DFT results

Formula	Space group	Case	measured	Method	Average volume per atom [Å3/atom]
V$_{5}$Te$_{4}$	I4/m	at 6 GPa	-	PBEsol	18.3
NbIr	Pnma	-	NbIr (P4/mmm): volume 15.65 Å³/atom (diffraction)	HSE06	15.9
MgAu$_{2}$Al	Fm$\bar{3}$m	-	-	r2SCAN	16.6
CH$_{4}$N$_{2}$O	Pnma	-	-	r²SCAN+D3(BJ)	7.9